Formula & Symmetry & experimental value & Method & Result \\
\hline
bowieite (rhodium sesquisulfide) & - & volume 15.54 Å³/atom (diffraction) & DFT-PBE & volume per atom 16 Å³ per atom \\
InCl3 & C2/m & a = 6.415, b = 11.09, c = 6.292 Å (229.99 K, X-ray diffraction, on the paper's own axes) & r²SCAN0 & a-axis lattice constant 6.456 angstrom; length of lattice vector b 11.171 angstrom; lattice constant c 6.531 angstrom; ∠(a, c) 108.30 deg \\
strontium hexaboride (SrB$_6$) & #221 & - & vdW-DF-cx & volume per atom 10 Å³ per atom \\
rock-salt CaS & Fm-3m & zone-centre TO phonon 229 cm⁻¹ & DFT-HSE06 & zone-centre transverse optical phonon frequency 225 cm-1 \\